Simulation summary

Task: estimate the r2SCAN result for Mn$_2$Co$_3$Ga (Cmmm).
Answer: volume 11.5 Å³ per atom

Task: estimate the PET-OMat-S (machine-learned potential) result for SnSi$_3$ (Pmma) (-3% strain applied along the [001] axis).
Answer: volume 23.5 Å³ per atom

Q: What does HSE12s give for PdAuZn (I4mm) (+2.25% biaxial strain parallel to (001))?
A: The volume is 15.6 Å³ per atom.

Task: estimate the r2SCAN result for Sr$_2$PtPd (Fm$\bar{3}$m).
Answer: volume 24.9 Å³ per atom

Task: estimate the SCAN+rVV10 result for L12 NbRu$_3$ (-1% strain applied along the [001] axis).
Answer: volume 14.3 Å³ per atom

Task: estimate the LDA result for ZrTaB4 (P6/mmm) (1 + 1 superlattice).
Answer: volume 9.3 Å³ per atom

Q: What does PBEsol give for AgCuGa$_2$Te$_3$S (Cm)?
A: The volume is 25.8 Å³ per atom.

Q: What does HSE06 give for Ti$_4$IrAu (P4/mmm)?
A: The volume is 16.1 Å³ per atom.

Q: What does LDA give for Ca2NI (P63/mmc) (+1% biaxial strain in the (10-10) plane)?
A: The volume is 21.8 Å³ per atom.

Task: estimate the r2SCAN result for Zr$_3$TiAg$_2$Cu$_2$ (I4mm).
Answer: volume 17.9 Å³ per atom

Q: What does rVV10 give for Bi$_3$SbTe$_6$ (Pm)?
A: The volume is 35.7 Å³ per atom.

Task: estimate the BEEF-vdW result for B2 MgLa (Pm$\bar{3}$m).
Answer: volume 31.4 Å³ per atom
Measurements on MgLa (Pm-3m) find a volume of 31.17 Å³/atom (diffraction).